Simulation summary

HSE06 predicts that Cd3BeS4 in I-42m, #121 has a calculated energy band gap of 2.7 eV.
HSE06 gives InAlTe3 in Cc, #9 a calculated energy band gap of 1.6 eV.
r2SCAN predicts that YZnSn in P6_3/mmc, #194 has a calculated energy band gap of 0.0 eV.
DD-r²SCANH with spin-orbit coupling predicts that Mg4ZnO5 in C2/m, #12 has a calculated energy band gap of 7.2 eV.
r2SCAN predicts that LiPd2Ag3 in P4/mmm, #123 has a calculated energy band gap of 0.0 eV.
r2SCAN predicts that Sc3NbO in Pm-3m, #221 has a calculated energy band gap of 0.0 eV.
an optimally tuned hybrid with spin-orbit coupling gives silver metagermanate in P2_12_12_1, #19 a calculated energy band gap of 2.3 eV. Experiment gives Ag2GeO3 (phase not stated) a band gap of 1.8 eV.
r²SCANh gives La24LuIn7O48 in Cm, #8 a calculated energy band gap of 4.2 eV.
HSE06 gives Lu2WO6 in P2/c, #13 a calculated energy band gap of 4.8 eV.
HSE06 gives PbPt7(SO4)8 in P-1 a calculated energy band gap of 3.5 eV.
HSEsol predicts that brownmillerite-type Sr2In2O5 has a calculated energy band gap of 2.3 eV.
HSE06 gives Rb2MgWO2(AsO4)2 in P1, #1 a calculated energy band gap of 4.7 eV.
HSE06 predicts that BaMgF4 in Cmcm has a calculated energy band gap of 9.5 eV. Experiment gives BaMgF4 (Cmc21) an optical gap of 9.5 eV (absorption onset from transmission and excitation spectra).
r²SCAN+rVV10 predicts that Ag2CdSnSe2S2 in Pc, #7 has a calculated energy band gap of 0.7 eV.
an optimally tuned hybrid with spin-orbit coupling gives Sr2Cu2ZnO2S2 in I4/mmm, #139 a calculated energy band gap of 2.7 eV. As measured, it has a band gap of 2.5 eV.
HSEsol gives Pb7BiAl16Te32 in I422, #97 a calculated energy band gap of 0.0 eV.